Formula & Symmetry & Method & Remark & Result & measured \\
\hline
gallium arsenate & Cmcm & HSE & - & theoretical smallest direct band-gap energy E$_{g}$,dir 4.17 eV; density ρ 5.12 g/cc & GaAsO4 (hexagonal, P3121): density 4.2 g/cm³ (calculated from X-ray cell) \\
tricalcium tungstate & P2$_{1}$/c & r²SCAN & - & theoretical bandgap 3.63 eV & band gap 3.6 eV (powder, diffuse reflectance) \\
Mg3 N1 Sb1 & Pm$\bar{3}$m & r²SCAN, of the electrons alone, at long wavelengths & - & refractive index n 3.224; birefringence 0.000 & - \\
lead hafnate & Amm2 & r²SCAN with spin-orbit coupling & - & bandgap computed using r2SCAN with SOC 2.34 eV & PbHfO3 (perovskite, Pbam): band gap 3.4 eV (optical measurement) \\
Bi2 Pb1 Po4 & R$\bar{3}$m & r²SCAN+rVV10 & - & atomic volume 37.2 Å³ per atom & - \\
lanthanum manganite & Imma & r²SCAN & - & density ρ 6.71 g/cc; cohesion energy 6.14 eV atom⁻¹; density of states at the Fermi level 0.095 per eV per atom & LaMnO3 (distorted perovskite, pseudocubic): density 6.89 g/cm³ (calculated from crystal structure); LaMnO3 (perovskite, Pnma): cohesive energy 6.084 eV per atom \\
C15 ZrV$_{2}$ & Fd$\bar{3}$m & r²SCAN & the magnetic order is undecided & largest atomic magnetic moment 1.18 Bohr magnetons; magnetisation μ$_{0M}$ 0.00 T; Fermi-level spin polarization magnitude 0.0 %; min(E$_{non}$-FM) − E$_{FM}$ -35 meV per magnetic atom & - \\
Te1 Zr3 & I$\bar{4}$ & r²SCAN+rVV10 & - & majority-minus-minority spin polarisation of the current 0.0 %; r.m.s. velocity on the Fermi surface 1.57 10⁵ m/s; minimum plasma frequency over all directions 1.25 eV; resistivity scaling figure of merit ρ$_{0}$ × λ 43.3 10⁻¹⁶ Ω m²; ρλ along the best axis 40.3 10⁻¹⁶ Ω m²; worst-axis ρλ product 50.9 10⁻¹⁶ Ω m² & - \\